{"compound": "BC8 Si", "method": "GGA-PBEsol", "average volume per atom [Å3/atom]": 18.0, "measured": "volume 18.26 Å³/atom (diffraction)"}
{"compound": "Au3Pd", "space_group": "C2/m", "system": "+2.4% biaxial strain parallel to (100), zero out-of-plane strain", "method": "GGA-PBE", "electronic DOS in a window of about ±0.2 eV centered on the Fermi energy [states/eV per atom]": 0.358, "average in-plane stress (tensile positive) [GPa]": 6.214}
{"compound": "Pt2GeSi", "space_group": "Pmma", "system": "-2% biaxial strain in the (001) plane", "method": "GGA-PBEsol", "electronic DOS in a window of about ±0.2 eV centered on the Fermi energy [states/eV per atom]": 0.158, "average in-plane stress (tensile positive) [GPa]": -6.224}
{"compound": "ordered MoS0.5SeTe0.5", "space_group": "P3m1", "system": "(0001) in-plane biaxial strain of +1%", "method": "LDA", "hole eff. mass (directional harmonic avg.) [m₀]": 0.902}
{"compound": "Nb3ZrN4", "space_group": "C2/m", "system": "on the lattice of Hf3ZrN4", "method": "LDA", "electronic DOS in a window of about ±0.2 eV centered on the Fermi energy [states/eV per atom]": 0.339}
{"compound": "ordered Sn0.5Si0.5O2", "space_group": "I-4", "method": "GGA-PBE", "average volume per atom [Å3/atom]": 18.5}
{"compound": "Al3BN6Y2", "space_group": "Cm", "method": "r²SCAN", "remark": "doubtful: it includes the strain energy of another functional's geometry", "ΔHf [eV/atom]": -1.27}
{"compound": "OTeV", "space_group": "Pmn21", "system": "constrained to the VOSe lattice", "method": "RPBE", "net magnetization [μB/atom]": 0.58}
{"compound": "ordered W0.5Mo0.5O3", "space_group": "P4/n", "system": "(001) in-plane biaxial strain of +1.5%", "method": "TPSS", "strain energy per atom [meV/atom]": 1.245, "average in-plane stress (tensile positive) [GPa]": 2.677}
{"compound": "CaGaHSn", "space_group": "P3m1", "method": "MACE-MPA-0 (machine-learned potential)", "remark": "without LO-TO splitting", "highest optical phonon frequency at Γ [cm^-1]": 1198}
{"compound": "CuRuTaTi", "space_group": "P4mm", "method": "r²SCAN", "ΔHf [eV/atom]": -0.28}
{"compound": "ordered Cd0.25Hg0.75S", "space_group": "P3m1", "method": "GGA-PBE", "remark": "doubtful", "ΔHf [eV/atom]": -0.25}
{"compound": "S2Sn", "system": "2D form, in-plane εxx = εyy = +1.5%", "method": "GGA-PBEsol", "remark": "without LO-TO splitting", "highest optical phonon frequency at Γ [cm^-1]": 346}
{"compound": "L21 CuNi2Sn", "system": "uniaxially strained by +2.4% along [111]", "method": "WC", "electronic DOS in a window of about ±0.2 eV centered on the Fermi energy [states/eV per atom]": 0.574, "average electron speed at the Fermi level [10⁵ m/s]": 5.906}
{"compound": "trigonal Se", "space_group": "P3121", "system": "+3% biaxial strain parallel to (0001), zero out-of-plane strain", "method": "LAK", "hole eff. mass (directional harmonic avg.) [m₀]": 0.502, "measured": "unstrained Se (trigonal, P3121): hole mass 1.4 m_e (density-of-states)"}
{"compound": "ordered GaTe0.25Se0.5S0.25", "space_group": "R3m", "method": "PET-MAD-S 1.6+D3(BJ) (machine-learned potential)", "remark": "without LO-TO splitting", "highest optical phonon frequency at Γ [cm^-1]": 325}